DFT results

optB86b-vdW predicts that antimonselite (antimony(III) selenide) has a volume per atom of 27.5 Å3/atom. Experiment gives Sb2Se3 (Pnma) a volume of 27.09 Å³/atom (diffraction). DFT-LDA gives Sc5Ga3 (P63/mcm) a magnetic moment of 0.00 μB per atom. r2SCAN+rVV10 predicts that LuCo3B2 (P6/mmm, #191) has a cell parameter a of 4.958 angstrom and a c-axis length of 2.923 angstrom. When it is measured, a = 4.959, c = 3.035 Å (298 K). DFT (PBEsol) gives β-strontium carbodiimide a cell parameter a of 3.944 angstrom and a c-axis length of 15.032 angstrom. In the lab, it shows a = 3.973, c = 15.028 Å (293 K, diffraction). DFT (r2SCAN) predicts that C14 ScFe2 has a cell parameter a of 4.989 angstrom and a c-axis length of 8.134 angstrom. Experimentally, ScFe2 (P63/mmc) has a = 4.974, c = 8.135 Å (300 K, powder XRD). DFT (PBEsol) gives Ba5Ta4O15 (P-3m1) (remark: of the electrons alone, at long wavelengths) a refraction index of 2.20 and a refractive index anisotropy (Δn) of 0.115. B3LYP predicts that B2 thallous bromide (on the r2SCAN+rVV10 structure) has a calculated energy band gap of 2.97 eV. When it is measured, the band gap is 2.68 eV (CsCl type, indirect). r2SCAN0 predicts that Ru2MnGe (Fm-3m) has a formation energy of -0.46 eV per atom. r2SCAN+rVV10 predicts that zinc(II) bromide (I4_1/acd, #142) has a volume per atom of 28.6 Å3/atom. Experimentally, it has a volume of 29.42 Å³/atom (diffraction). LAK gives B2 TiFe a μ_spin(Ti) of 1.15 Bohr magnetons and a μ_spin(Fe) of 2.60 Bohr magnetons. hybrid DFT (HSE06) gives Na3Sn2ClF6 (R-3c) a cell parameter a of 5.796 angstrom and a c-axis length of 44.056 angstrom. Experiment gives Na3Sn2ClF6 (R-3c) a = 5.741, c = 43.503 Å (296 K, X-ray diffraction). r2SCAN+rVV10 predicts that titanium(II) bromide (P-3m1, #164) has a μ_spin(Ti) of 1.50 Bohr magnetons.